formula; space group; case; theory; remark; result; experiment
PbAs2O6; P-31m; -; WC; -; volume 12.8 Å³/atom; -
Sc2Sn; P63/mmc; -; WC; -; energy of formation -0.64 eV/atom; -
Cu2Al2SeSTe2; C2; -; PET-OMat-S (machine-learned potential); -; bulk modulus 57 GPa; -
CoAl; P213; -; DFT (r2SCAN); -; highest zone-centre vibration of the computed cell 425.6 cm⁻¹; -
Zr5Li; P4/mmm; -; DFT (r2SCAN); doubtful; Drude plasma energy (along c) 2.782 eV; -
Nb2Pt; I4/mcm; 6 GPa; DFT-PBEsol; without LO-TO splitting; top optical phonon 280 cm-1; -
Na2CsNbO4; I-42m; biaxial ε∥ = -2%, (001) plane; r²SCAN+D3(BJ); -; static permittivity 6.0; -
Ga2AlB3N2P4; Cm; -; PET-MAD-S 1.6 (machine-learned potential); without LO-TO splitting; top optical phonon 908 cm-1; -
InAlSb2; P3m1; -; DFT (r2SCAN); without LO-TO splitting; top optical phonon 309 cm-1; -
InGa2P3; Pmm2; -; DFT (r2SCAN); -; energy of formation -0.45 eV/atom; -
HfSnS4; P-3m1; +1.5% biaxial strain in the (0001) plane; DFT (LDA); -; "energy relative to the unstrained cell 4.681 meV/atom; mean in-plane stress, positive in tension 2.402 GPa"; -
TaAs; I41md; uniaxially strained by +0.5% along [001]; DFT (r2SCAN); -; "lattice constant a 3.434 Å; lattice constant c 11.80 Å; density 12.21 g/cm³; mean distance to the nearest neighbour 2.614 Å; shortest distance from Ta to its first shell of neighbours 2.614 Å; longest distance from Ta to its first shell of neighbours 2.618 Å"; unstrained TaAs (body-centred tetragonal NbAs type, I41md): a = 3.435, c = 11.641 Å (literature crystal structure determination)